V3C4 (space group Immm); GGA-PBEsol; mean atomic volume: 7.7 Å³ per atom
Ba2SrB2O6 (space group R-3m, rhombohedral); GGA-PBEsol; mean atomic volume: 14.7 Å³ per atom
TiCr2 (space group Fd-3m), -3% biaxial strain in the (001) plane; GGA-PBEsol; mean atomic volume: 12.6 Å³ per atom; vs lab value: unstrained TiCr2 (P63/mmc): volume 14.05 Å³/atom (diffraction)
HfTi2S6 (space group P-31m, trigonal); r²SCAN+D3(BJ); mean atomic volume: 20.2 Å³ per atom